Simulation summary

KNaCl2 (space group R-3m), gap: G0W0 | the Bethe-Salpeter equation (on r2SCAN's bands) | BSE-calculated electron–hole binding energy of the lowest-lying spin-singlet exciton: 1.068 eV | energy offset ΔE of the lowest optically bright exciton from the lowest singlet state: 0.000 meV | total oscillator strength density of the lowest-lying bright exciton: 3.73 per nm³ | oscillator strength f of the lowest-energy bright exciton, maximized over light polarization: 11.2 per nm³ | ΔEST: 147.4 meV
LaMgCd (space group P-6m2) | r2SCAN | r2SCAN logarithmically averaged phonon energy ħω_log: 7.1 meV | clean-limit London penetration depth (r2SCAN): 67 nm | coherence length ξ of the defect-free superconductor calculated with the r2SCAN functional: 102 nm | spread of SC gap Δ(k) over the FS, r2SCAN: 79 % | λ⟨ω²⟩ (r2SCAN): 81 meV² | superconducting thermodynamic critical field Bc at T = 0 K: 37 mT
Na3GaF6 (space group C2/m) | r2SCAN+U | mean atomic volume: 12 Å3/atom
ScRbS2 (space group No. 166) | r2SCAN | crystallographic density Dx: 3.32 g/cm^3 | energy relative to the most stable decomposition products: -44 meV atom⁻¹ | cohesion energy: 4.67 eV atom⁻¹
Li4BeN2 (space group Immm) | BSE on r2SCAN | linear dichroism in Be K-edge XAS: 11.000 Mb | energy of the first Be K-edge peak below the conduction band minimum (BSE): 0.3 eV
In2ReNb2Li (space group No. 123) | PBEsol | mean atomic volume: 18 Å3/atom
Al2CuLi (space group No. 65) | r2SCAN | ΔHf: -0.2 eV atom⁻¹
BeB2C2 (space group No. 60) | r2SCAN | ΔHf: 0.0 eV atom⁻¹
Al2TlKTe4 (space group No. 82) | at 0 K, r2SCAN | largest clamped electro-optic coefficient: 12.17 pm/V | constant-strain EO figure of merit n³r in the most favorable direction: 223.1 pm/V | maximum ratio of clamped n³r to the dielectric constant in the field direction: 12.96 pm/V
In6BaGe2 (space group No. 123) | r2SCAN | hyperbolic window width ΔE: 0.00 eV | chroma C*: 1 | CIELAB lightness: 89 | CIELAB a*: 0.00 | b* color value (+ yellow, − blue): 1 | minimum plasma energy over polarizations: 5.42 eV
CrBaH3 (space group No. 221) | r2SCAN | crystallographic density Dx: 4.68 g/cm^3 | energy relative to the most stable decomposition products: 149 meV atom⁻¹ | cohesion energy: 2.81 eV atom⁻¹ | Fermi-level density of states: 0.19 per eV per atom
CrB-type CoTh | PBEsol | ΔHf: -0.3 eV atom⁻¹
SnSr3Te4 (space group No. 139), gap: HSE06, wavelength: 589, thickness: 500 | an independent-particle absorption spectrum (r2SCAN, shifted to HSE06's gap) | calculated optical absorption edge minus bandgap: 0.01 eV | index of refraction at 589 nm: 2.89 | birefringence Δn at 589 nm: 0.126
SnNiPa (space group No. 62) | r2SCAN | largest atomic magnetic moment: 0.83 μ_B | μ0M: 0.00 T | energy of the lowest non-ferromagnetic order relative to the ferromagnetic state: -21 meV per magnetic atom
PaNaKr2Cl6 (space group No. 149) | r2SCAN+rVV10 | mean atomic volume: 36 Å3/atom
magnesium tetraboride (MgB4) (space group No. 62) | G₀W₀@r2SCAN | calculated smallest direct gap from G0W0 with spin-orbit coupling: 1.21 eV | calculated Eg,dir − Eg (G0W0+SOC): 0.42 eV
silver monoxide (AgO) (space group No. 131) | HSE06 | calculated band gap Eg: 0.0 eV; vs expt.: AgO (P21/c): band gap = 1.0 eV (lower end of a quoted experimental range)
LaBa2N2H (space group No. 164) | HSE06 | calculated minimum vertical gap between the valence and conduction bands: 1.75 eV | crystallographic density Dx: 5.67 g/cm^3 | energy relative to the most stable decomposition products: 28 meV atom⁻¹
Ru2HoP2 (space group No. 139) | r2SCAN | crystallographic density Dx: 9.25 g/cm^3 | energy relative to the most stable decomposition products: -24 meV atom⁻¹ | Fermi-level density of states: 0.36 per eV per atom
Cs2GeCl4 (space group No. 62) | r2SCAN+rVV10 | orientation-averaged dn/dp: 44.56 10⁻³ per GPa | maximum stress-optic constant C: 49.15 per TPa | highest AO figure of merit for longitudinal acoustic waves: 43.1 10⁻¹⁵ s³/kg | largest Brillouin scattering figure of merit n⁷p²/ρv: 603 10⁻⁹ m² s/kg
alpha-titanium nitride bromide (space group No. 59) | HSE06 | calculated band gap Eg: 1.6 eV
potassium azide (KN3) (space group No. 123) | r2SCAN | crystallographic density Dx: 1.96 g/cm^3 | energy relative to the most stable decomposition products: 25 meV atom⁻¹ | cohesion energy: 3.97 eV atom⁻¹; vs expt.: KN3 (I4/mcm): density = 2.04 g/cm³ (293 K)
BeLiN (space group No. 14) | r2SCAN+rVV10 | calculated band gap Eg: 2.6 eV
SrPbTe2O6 (space group No. 1) | DD-r2SCANH with spin-orbit coupling | excess of the smallest direct bandgap over the fundamental bandgap at the DD-r2SCANH level: 0.28 eV